Calculated properties

Formula; Space group; System; Theory; Theoretical largest gap near EF [eV]; Theoretical highest occupied to lowest unoccupied eigenvalue gap [eV]; measured
orthorhombic Zn₇S₅Se₂; Imm2; -; DSH; 3.420; 3.420; -
wurtz-stannite Ag₂CdSiS₄; -; Zn substituting for Cd (Zn(Cd)), 1 in 4; DSH; 2.760; 2.760; undoped Ag2CdSiS4 (Pmn21): band gap = 2.56 eV (powder, diffuse reflectance)